Simulation summary

formula & space group & case & functional & remark & result & lab value \\
\hline
tetragonal PtNiCu2 & P4/mmm & - & EAM (force field) & - & Voigt–Reuss–Hill shear modulus 58.96 GPa; E_VRH 159.5 GPa; elastic modulus C11 229.3 GPa; elastic modulus C12 172.0 GPa; elastic modulus C13 154.8 GPa; elastic modulus C33 208.1 GPa & - \\
tetragonal TiIrGa5 & P4/mmm & - & BEEF-vdW & - & formation enthalpy -0.33 eV/atom & - \\
Ni2CuAl & I4/mmm & - & WC & - & formation enthalpy -0.39 eV/atom & Ni2CuAl (alloy, Pm-3m): formation enthalpy -155.6 kJ/mol (high-temperature direct reaction calorimetry) \\
orthorhombic La3SnC & Imm2 & in the unit cell of La3SnO & DFT (LDA) & - & electronic density of states near the Fermi level (within about 0.2 eV) 0.759 states/eV per atom & - \\
tetragonal CrAu4 & I4/m & - & PET-OMat-S (machine-learned potential) & not the ground state & volume per atom 17.3 Å³/atom & - \\
trigonal MgZnS2 & P3m1 & +2.4% (0001) biaxial strain, out-of-plane dimension fixed & DFT-r2SCAN & - & strain-induced change in total energy 11.04 meV atom⁻¹; average in-plane stress (tensile positive) 3.411 GPa & - \\
tetragonal Sc3Ga & I4/mmm & - & DFT-HSE06 & - & electronic density of states near the Fermi level (within about 0.2 eV) 0.373 states/eV per atom; mean Fermi velocity ⟨vF⟩ 3.291 10⁵ m/s & - \\
D022 TaPd3 & I4/mmm & - & DFT-r2SCAN & - & phonon resistivity ρph perpendicular to c at room temperature 8.998 μΩ-cm; c-axis ρe-ph at room temperature 12.47 μΩ-cm; electron-phonon coupling constant λ 0.181; average distance an electron travels between collisions at room temperature 16.05 nm & - \\
orthorhombic In2B3P5 & Imm2 & - & DFT (LDA) & - & electronic density of states near the Fermi level (within about 0.2 eV) 0.080 states/eV per atom & - \\
trigonal AlB2As3 & P3m1 & - & DFT-r2SCAN & without LO-TO splitting & highest-frequency Γ mode without LO–TO splitting 671 1/cm & - \\
tetragonal Nb5Ag & P4/mmm & in the unit cell of Nb5Cu & DFT-r2SCAN & without LO-TO splitting & highest-frequency Γ mode without LO–TO splitting 245 1/cm & - \\
monoclinic SrGeSb2O8 & C2/m & - & DFT-HSE06 & - & calculated lowest direct band-gap energy E_dir 3.714 eV; Voigt–Reuss–Hill shear modulus 35.26 GPa; E_VRH 86.43 GPa; Poisson's ratio (Voigt–Reuss–Hill average) 0.226; polycrystalline longitudinal sound velocity 4.437 km/s; transverse elastic wave velocity in the polycrystal 2.641 km/s & - \\
rhombohedral LiCaRuGa3 & R3m & - & r2SCAN+SOC & - & electronic density of states near the Fermi level (within about 0.2 eV) 0.577 states/eV per atom & - \\
trigonal AgAlSe2 & P3m1 & -1.5% (0001) biaxial strain, out-of-plane dimension fixed & OFR2 & - & strain-induced change in total energy 5.100 meV atom⁻¹; average in-plane stress (tensile positive) -2.517 GPa & - \\
tetragonal InGa4PSb4 & I-4 & - & MS2 & doubtful: it includes the strain energy of another functional's geometry & formation enthalpy -0.15 eV/atom & - \\
monoclinic CdHg2ZnS4 & Cm & - & DFT-PBEsol & - & volume per atom 23.5 Å³/atom & - \\